DFT results

When Rb2AgPS4 (P-1) is measured, the band gap is 2.6 eV (298 K, diffuse reflectance). At the r2SCAN level, Rb2AgPS4 (P-1, #2) shows a calculated smallest direct gap of 2.757 eV.
According to mBEEF, a (110) slab of MgLa3Al2 (P4/mmm, #123) (d_slab = 5.3 Å) (remark: doubtful: it includes the strain energy of another functional's geometry) has a surface energy γ of 0.76 J m-2.
At the r²SCAN+SOC level, Pt substituting for Rh (site 1 of 3) in Sc2Ir3Rh3B4 (P2/m) (1 in 6) shows a DOS within ~0.4 eV of EF of 0.360 states/eV per atom.
At the LDA level, the (10-10) surface of Nb2W4Mo3 (P-3m1) (7.8 Å film) shows a DOS within ~0.2 eV of EF of 0.840 states/eV per atom.
At the MS-PBEl level, Nb2WSi2 (P4/mbm) shows a DOS within ~0.2 eV of EF of 0.539 states/eV per atom.
According to MACE-MPA-0 (machine-learned potential), Zr2Ta3C5 (I4/mmm, #139) has a Hill shear modulus of 211.1 GPa, a Young's modulus (Voigt–Reuss–Hill average) of 521.2 GPa, a C11 of 602.1 GPa, a C12 of 220.5 GPa, a C13 of 161.7 GPa and a C33 of 650.2 GPa.
According to HSE06, MgPb2SSe2 (Imm2, #44) has a calculated smallest direct gap of 1.700 eV.
At the LDA level, the (100) surface of Sc2MnRh3 (Cmmm) (8.7 Å film) (remark: doubtful: it includes the strain energy of another functional's geometry) shows a surface energy γ of 2.26 J m-2.
According to r2SCAN, Hf at the Al position (Hf(Al)) in copper aluminum ditelluride (I-42d, #122) (25% Hf-doped) has a total spin magnetic moment of the cell of 1 μB and a highest spin moment of any atom of 0.546 μB.
At the r2SCAN level, a (010) slab of GaAl2As3 (Cmc21, #36) (d_slab = 10.4 Å) shows a surface energy γ of 0.71 J m-2.
At the r2SCAN level, Y at the Mo position (Y(Mo)) in D019 MoIr3 (1/6 substitution) shows a substitutional energy of -0.51 eV.
According to PBEsol, a (100) film of TiNi2Al5 (about 8 Å thick (on the ordered crystal's own axes), with Ru for the outermost Al) has an avg. NN distance rNN of 2.420 angstrom, a thickness t measured between outermost atomic centres of 5.859 angstrom and a shortest interatomic distance between a substituted site and the remainder of the film of 2.466 angstrom.
At the BEEF-vdW level, a neutral vacant Se site (Va(Se)) (site 1 of 6) in a sheet of Pt2SSe3 (simulation box of 36 atoms) shows a calculated largest eigenvalue gap in the neighborhood of the Fermi level of 0.612 eV and a calculated energy of the lowest unoccupied state relative to the highest occupied state of 0.612 eV.
At the BLYP level, Zn2ZrSn3O10 (Cm) shows an electron effective mass m* of 0.31 m_0.
According to DD-r²SCANH, a neutral vacant P site (Va(P)) (site 2 of 2) in Al4NP2As (Pmm2, #25) (simulation box of 32 atoms) has a calculated largest eigenvalue gap in the neighborhood of the Fermi level of 0.861 eV, a calculated energy of the lowest unoccupied state relative to the highest occupied state of 0.861 eV, a total spin magnetic moment of the cell of 1 μB and a highest spin moment of any atom of 0.041 μB.
According to SevenNet-l3i5 (machine-learned potential), Hf4C2AsS (P-6m2, #187) has a frequency of the lowest Γ-point optical mode (negative values denote imaginary frequencies) of 59.37 1/cm.